Calculated properties

Ni<sub>8</sub>IrTa<sub>2</sub> in C2/m, monoclinic; DFT (r2SCAN); energy of formation: -0.23 eV per atom
zirconium monosulfide in P6<sub>3</sub>/mmc, hexagonal; hybrid DFT (HSE06); energy of formation: -1.73 eV per atom
Ni<sub>4</sub>CoPtFe<sub>2</sub> in P4/mmm, tetragonal; DFT (PBEsol); lowest optical phonon at the zone centre (negative if imaginary): 123.6 cm⁻¹
NbTa<sub>2</sub>Ge<sub>3</sub>C<sub>6</sub> in P3m1, trigonal; HISS; volume: 12.9 Å³ per atom
zirconium silicon sulfide in P4/nmm, tetragonal, biaxial ε<sub>∥</sub> = -2%, (110) plane; PET-OMat-S+D3(BJ) (machine-learned potential); lowest optical phonon at the zone centre (negative if imaginary): 139.2 cm⁻¹
Pt<sub>4</sub>UB in P6/mmm, hexagonal; hybrid DFT (HSE06); volume: 16.1 Å³ per atom
Fe2P2O7 in P21/c; DFT (PBEsol); volume: 10.8 Å³ per atom [measured: volume 10.37 Å³/atom (296 K, diffraction)]
TaLiSe<sub>3</sub> in R3c, rhombohedral; MN12-L; theoretical band gap: 0.84 eV
NiCo<sub>4</sub>Mn in P2/m, monoclinic; DFT (r2SCAN); energy of formation: -0.05 eV per atom
Al<sub>3</sub>B<sub>2</sub>As<sub>5</sub> in Imm2, orthorhombic, same cell size and shape as Ga<sub>3</sub>B<sub>2</sub>As<sub>5</sub>; DFT (PBEsol); hole mass (harmonic mean over directions): 0.213 m_e
Mo<sub>5</sub>Al in Cmmm, orthorhombic; DFT (r2SCAN); longest distance from Mo to its first shell of neighbours: 3.276 Å
Os<sub>3</sub>WP<sub>6</sub>Sb<sub>2</sub> in Cm, monoclinic; DFT (r2SCAN); density of states within about 0.4 eV of the Fermi level: 0.304 states/eV per atom